Computed values

Crystal; Symmetry; System; Functional; Remark; Result; experiment
HfO2; #137; under 6 GPa pressure; LDA; -; lowest optical phonon at the zone centre (negative if imaginary) 116.1 cm⁻¹; -
2H-SiC; #186; under biaxial strain of +1% in the (0001) plane; PBEsol; -; "lowest optical phonon at the zone centre (negative if imaginary) 253.7 cm⁻¹; mean electronic relative permittivity 7.197"; unstrained SiC (P63mc): electronic permittivity 6.51 (in the basal plane, long-wavelength limit of Cauchy fit to measured indices)
hcp Ag; -; under biaxial strain of +1.2% in the (10-10) plane; PET-OMat-S (machine-learned potential); -; lowest optical phonon at the zone centre (negative if imaginary) 60.68 cm⁻¹; -
TiSiO4; #113; fixed GeSiO4 cell; PBE; -; "lowest optical phonon at the zone centre (negative if imaginary) 82.34 cm⁻¹; mean electronic relative permittivity 5.761; long-wavelength refractive index (mean over directions) 2.400"; -
BaS2; #15; -; PBEsol; -; "lowest optical phonon at the zone centre (negative if imaginary) 67.99 cm⁻¹; mean electronic relative permittivity 5.516; long-wavelength refractive index (mean over directions) 2.349"; -
hcp Re; -; under biaxial strain of -0.75% in the (0001) plane; EAM (force field); -; lowest optical phonon at the zone centre (negative if imaginary) 124.7 cm⁻¹; -
PtWO4; #65; -; SevenNet-0 (machine-learned potential); doubtful: it relaxed to a cell whose proportions differ from the given one's by over 8%; lowest optical phonon at the zone centre (negative if imaginary) 99.06 cm⁻¹; -
antiperovskite InSc3C; -; -; PBE; -; lowest optical phonon at the zone centre (negative if imaginary) 136.6 cm⁻¹; -